Formula  Space group  System  Method  V/N [Å³ per atom]  measured
zinc blende GaP  -  at 4 GPa  PET-OMat-S+D3(BJ) (machine-learned potential)  19  GaP (F-43m) at ambient pressure: volume = 20.24 Å³/atom (diffraction)
ordered Hf0.25Zr0.75O2  Amm2  -  SevenNet-l3i5 (machine-learned potential)  12  -
ordered InSe0.5S0.5  R3m  -  DFT-LDA  26  -
Sr2ZrTiO6  I4/m  +0.75% (100) biaxial strain  GGA-PBEsol  13  -